DFT results

KB$_6$ (space group Pm$\bar{3}$m) by r2SCAN → volume 10.7 Å³ per atom
NbAu$_2$ (space group P6/mmm) by PET-OMATPES (a learned potential that was trained on r2SCAN), at its own relaxed structure and not DFT's → volume 17.3 Å³ per atom [experimental value: volume = 16.89 Å³/atom (diffraction)]
Mo (space group Im-3m) by AM05 → volume 15.3 Å³ per atom [experimental value: volume = 15.58 Å³/atom (diffraction)]
WAl$_4$ (space group Cm) by OFR2 → volume 15.8 Å³ per atom
xenotime TmPO$_4$ by r2SCAN (remark: the highest polar mode's) → TO phonon wavenumber at the Brillouin zone centre 1066 1/cm
jeppeite (K$_2$Ti$_6$O$_{13}$) by HSEsol → volume 12.3 Å³ per atom [experimental value: volume = 12.73 Å³/atom (diffraction)]
B20 RuGe (space group P213) by PBEsol → calculated electronic band gap 0.14 eV [experimental value: band gap = 0.15 eV (B20 cubic, ceramic, electrical resistivity)]
zinc-blende HgSe (space group F$\bar{4}$3m), geometry: r2SCAN-rVV10 by HISS → calculated smallest direct gap 0.13 eV [experimental value: band gap = 0.0 eV (zero-gap material)]
TiBe$_{12}$ (space group I4/mmm) by PBEsol → volume 8.5 Å³ per atom
BeAlSiO$_4$(OH) (space group P2$_1$/c) by PET-MAD, Reuss's bound at 300 K, on a structure that the potential relaxed and DFT didn't → incompressibility 143 GPa [experimental value: bulk modulus = 159 GPa (euclase, single crystal, isothermal, pressure derivative assumed 4, static compression)]
Co3O4 (space group Fd-3m) by rVV10 → incompressibility 204 GPa [experimental value: bulk modulus = 190 GPa]
Cr3Si-type V$_3$Ge by LAK → volume 14.3 Å³ per atom [experimental value: volume = 13.55 Å³/atom (diffraction)]
α-BeO by revPBE → frequency of the highest optical mode at Γ with LO–TO splitting 1053 1/cm [experimental value: zone-centre LO phonon = 1085 cm⁻¹ (wurtzite, single crystal, A1)]
pyrite-type OsS$_2$ (space group Pa$\bar{3}$), r2SCAN-optimized structure by HSE06 with spin-orbit coupling → calculated electronic band gap 0.67 eV [experimental value: optical gap = 2.0 eV (pyrite, polycrystal)]
BaB$_6$ (space group Pm$\bar{3}$m) by B3LYP → a 4.282 Å [experimental value: a = 4.276 Å]
fayalite (Fe$_2$SiO$_4$) by PBE0 → a 10.492 Å, b-axis lattice constant 6.080 Å, unit-cell parameter c 4.821 Å [experimental value: a = 10.39, b = 6.055, c = 4.798 Å (296 K, diffraction, on the paper's own axes)]